Computed values

* CsCl-type RhGa: rSCAN density of states within about 0.2 eV of the Fermi level 0.388 states/eV per atom, mean Fermi velocity 4.760 10⁵ m/s
* LiHfIrGe (F-43m): BEEF-vdW hole mass (harmonic mean over directions) 0.642 m_e, shear modulus (Hill average) 68.20 GPa, Young's modulus (Hill average) 177.8 GPa, elastic constant C11 201.0 GPa, elastic constant C12 126.0 GPa
* alpha-tin, +2% (111) biaxial strain, out-of-plane dimension fixed: GGA-PBEsol density of states within about 0.2 eV of the Fermi level 0.093 states/eV per atom, energy relative to the unstrained cell 7.545 meV/atom, mean in-plane stress, positive in tension 1.817 GPa
* monoclinic BiInS3 (P21/m), biaxially strained by -1.6% in the (010) plane: HSE theoretical band gap 1.87 eV; vs measured: BiInS3 (Pnma): band gap = 1.3 eV (film, 500 nm, optical absorption)
* tetragonal CsHSe (I4mm): rev-vdW-DF2 lowest optical phonon at the zone centre (negative if imaginary) -39.62 cm⁻¹
* MgHg2Te3 (Imm2), at 4 GPa: HSE theoretical band gap 1.24 eV
* tetragonal ordered AlAs0.5Sb0.5 (P-4m2): GGA-PBEsol volume 25.9 Å³ per atom
* tetragonal LiVPd2 (P4/mmm): HSE theoretical band gap 0.00 eV
* Li3Ti3Ir3SnSi2 (Imm2): HSE lowest optical phonon at the zone centre (negative if imaginary) 103.5 cm⁻¹
* GaAlN2 (P4/mmm), -1% biaxial strain in the (100) plane: r²SCAN lattice constant c 4.098 Å, density 5.948 g/cm³, mean distance to the nearest neighbour 2.049 Å, shortest distance from N to its first shell of neighbours 2.049 Å, longest distance from N to its first shell of neighbours 2.061 Å, strain normal to the (100) plane 0.370 %
* tetragonal ordered Mg0.5Cd0.5SiP2 (I-4): HSE (remark: without LO-TO splitting) highest zone-center phonon 492 cm⁻¹
* trigonal CdGa2HfO6 (P-3m1): rVV10 shear modulus (Hill average) 53.16 GPa, Young's modulus (Hill average) 143.8 GPa, elastic constant C11 216.2 GPa, elastic constant C12 112.7 GPa, elastic constant C13 143.0 GPa
* orthorhombic Pd3HgO6 (Cmmm): GGA-PBEsol volume 11.6 Å³ per atom
* RuPdAs (F-43m): r2SCAN+rVV10 formation energy -0.23 eV per atom
* trigonal ordered Ga0.75Al0.25P0.5As0.5 (P3m1), +2.4% [1-100] uniaxial strain: HSE theoretical smallest direct gap 1.602 eV
* trigonal LiInS2 (lithium indium sulfide) (P3m1): MGGAC electron effective mass 0.64 electron masses